Simulation summary

PET-OMat-S (machine-learned potential) run on PbBi2Te4 (I-4m2) finished: volume = 37.2 Å³ per atom
PBE+D3(BJ) run on sphalerite zinc(II) selenide finished: volume = 22.5 Å³ per atom [expt.: volume = 22.76 Å³/atom (diffraction)]
DFT (PBEsol) run on Sn2GeSi3N8 (Pm), +1.2% biaxial strain in the (001) plane finished: volume = 12.7 Å³ per atom
EAM (force field) run on Co2Pt2PdNi (C2/m) finished: volume = 12.9 Å³ per atom
DFT (PBEsol) run on Ga2AlAs3 (I-4m2, #119) finished: volume = 22.8 Å³ per atom
MACE-MPA-0 (machine-learned potential) run on NiSb2 (Pnnm), +1.2% biaxial strain in the (001) plane finished: volume = 21.8 Å³ per atom [expt.: unstrained NiSb2 (Pnnm): volume = 19.00 Å³/atom (diffraction)]
DFT (PBEsol) run on SnSi3C2Ge2 (Cmm2), at 7.5 GPa finished: volume = 15.3 Å³ per atom
PBE+D4 run on Ga3PAs2 (P3m1) finished: volume = 22.0 Å³ per atom